Calculated properties

Calculations on rhombohedral Sr2NiCu (R3m) with r2SCAN+rVV10 yield an average volume per atom of 29 Å³ per atom. With DFT-r2SCAN, we obtain for a substitutionally disordered alloy of SrY1.5In0.5O4 (Pnma) an average volume per atom of 14 Å³ per atom. Calculations on a substitutionally disordered alloy of TiZrCu (I4/mmm) with DFT-r2SCAN yield an average volume per atom of 17 Å³ per atom. With r2SCAN+rVV10, we obtain for a random alloy of Si0.938Cr0.062Se2 (P21/c) an average volume per atom of 27 Å³ per atom. With DFT-r2SCAN, we obtain for a random alloy of Cu2Cd0.75Mn0.25GeS4 (Pmn21) an average volume per atom of 20 Å³ per atom. Calculations on monoclinic Fe(SeO3)F (P21/c) with r2SCAN+U yield an average volume per atom of 13 Å³ per atom. Experiment gives it a volume of 12.81 Å³/atom (293 K, diffraction). With DFT-r2SCAN, we obtain for a substitutionally disordered alloy of YNi0.238Pd0.762Al (P-62m) an average volume per atom of 19 Å³ per atom. With DFT-r2SCAN, we obtain for a substitutionally disordered alloy of RhMg0.767Ga0.233 (Pm-3m) an average volume per atom of 14 Å³ per atom. Calculations on a substitutionally disordered alloy of La0.5V0.5Pd3 (Pm-3m) with DFT-r2SCAN yield an average volume per atom of 17 Å³ per atom. With DFT-r2SCAN, we obtain for a random alloy of Zr2Si0.5Co0.5 (I4/mcm) an average volume per atom of 19 Å³ per atom. With DFT-r2SCAN, we obtain for a random alloy of Mn0.25Zr0.75Pt3 (Pm-3m) an average volume per atom of 16 Å³ per atom. Calculations on ferroelectric lithium metaniobate with DFT-r2SCAN yield an average volume per atom of 11 Å³ per atom. Experiment gives it a volume of 10.62 Å³/atom (diffraction).